Simulation summary

| Crystal | Space group | Method | Computed band gap [eV] | expt. |
|---|---|---|---|---|
| Hf(SeO3)2 | P21/c | HSE06 hybrid DFT | 5.4 | - |
| U3Co2Ga3 | Cmcm | r2SCAN meta-GGA | 0.0 | - |
| Na2MgC4 | P-4m2 | evGW0 | 7.2 | - |
| Cs2CuF6 | I4/mmm | HSE06 hybrid DFT | 2.2 | - |
| NaBeP | P63/mmc | DD-RSH-CAM | 2.6 | - |
| LiTiSi2O6 pyroxene | - | r2SCAN+U | 1.8 | - |
| GdPd6Tl | Fm-3m | r2SCAN meta-GGA | 0.0 | - |
| Cs2Se | Fm-3m | HSE06 hybrid DFT | 2.7 | - |
| Hg3ICl | I4mm | DD-r2SCANH with spin-orbit coupling | 1.9 | - |
| Ag5CuPt2O8 | P2/m | r2SCAN meta-GGA | 0.0 | - |
| Cs2CdVF6 | Fm-3m | r2SCAN+U | 1.6 | - |
| CsLaF4 | P4mm | HSE06 hybrid DFT | 8.2 | - |
| Cu3(OH)2F4 | P21/c | r2SCAN meta-GGA | 1.1 | - |
| β-MgAgSb | - | HSE06 hybrid DFT | 0.0 | MgAgSb (I-4c2): band gap = 0.16 eV (estimate from experiment) |
| Ra2LaTaO6 | R3 | r2SCANh | 4.6 | - |
| Ba2La4CuPtO10 | Cmmm | r2SCAN meta-GGA | 1.5 | - |
| Ag2PbP2 | Cmcm | r2SCAN+rVV10 | 0.0 | - |
| In3AlN4 | Pmn21 | an optimally tuned hybrid with spin-orbit coupling | 1.7 | - |
| LiLuO2 | I41/amd | HSE06 hybrid DFT | 5.9 | - |
| BeO | Pm-3n | DD-r2SCANH | 9.2 | BeO (wurtzite, P63mc): band gap = 10.6 eV |
| Li14MgO8 | Imm2 | r2SCAN meta-GGA | 5.5 | - |
| NiMnTeO6 | P42nm | HSE06 hybrid DFT | 1.8 | - |
| Tl2Mn3Br8 | R-3m | r2SCAN+U+rVV10 | 3.6 | - |
| MgNi3C | Pm-3m | DFT (PBEsol) | 0.0 | band gap = 0 eV (perovskite, a metal, no gap) |